GGA-PBE gives alpha-Ti (+1% biaxial strain in the (0001) plane) a volume of 17.5 Å³ per atom. Experiment gives unstrained Ti (P63/mmc) a volume of 17.66 Å³/atom (diffraction).

PET-MAD-S 1.6 (machine-learned potential) predicts that Cd2 S4 Se1 Zn3 in R3m (at 1.5 GPa) has a volume of 21.9 Å³ per atom.

GFN1-xTB (tight binding) predicts that Sn in Imma (remark: doubtful) has a volume of 22.4 Å³ per atom. As measured, Sn (I41/amd) has a volume of 27.05 Å³/atom (diffraction).

EAM (force field) gives Al5 Ni2 in I4/mmm (+1.2% uniaxial strain along [110]) a volume of 13.5 Å³ per atom.

AM05 predicts that hcp Hf has a volume of 21.6 Å³ per atom. Experimentally, it has a volume of 22.38 Å³/atom (diffraction).

MS2 gives Hf1 Mg1 in P-6m2 a volume of 21.2 Å³ per atom.

GGA-PBE gives C1 Pb1 Si1 Sn1 in Pmm2 a volume of 23.7 Å³ per atom.

PBE+U predicts that Fe2 Gd1 Ni6 Si3 in C2/c has a volume of 12.5 Å³ per atom.

LDA gives S2 Se5 Zn7 in R3m (+0.75% uniaxial strain along [0001]) a volume of 21.0 Å³ per atom.

GGA-PBEsol predicts that Bi4 Ca2 Hf1 Mn1 in P-4m2 (+1.5% biaxial strain in the (001) plane) has a volume of 27.3 Å³ per atom.

SCAN predicts that CaZn2P2 in P-3m1 (-2% biaxial strain in the (0001) plane) has a volume of 18.3 Å³ per atom. In the lab, unstrained CaZn2P2 (P-3m1) shows a volume of 19.31 Å³/atom (diffraction).

PBEsol+D3 predicts that Al6N5P in Cm has a volume of 11.7 Å³ per atom.

GGA-PBE gives PbHfO2S in P4/mmm (at 6 GPa) a volume of 16.9 Å³ per atom.

LDA gives ordered PbS0.5Se0.5 in R-3m (at 4.5 GPa) a volume of 24.7 Å³ per atom.

PET-OMat-S+D3(BJ) (machine-learned potential) predicts that zinc-blende GaN in F-43m has a volume of 11.5 Å³ per atom. Experiment gives GaN (P63mc) a volume of 11.52 Å³/atom (diffraction).

LDA predicts that InGa2P3 in Imm2 (at 4 GPa) has a volume of 20.4 Å³ per atom.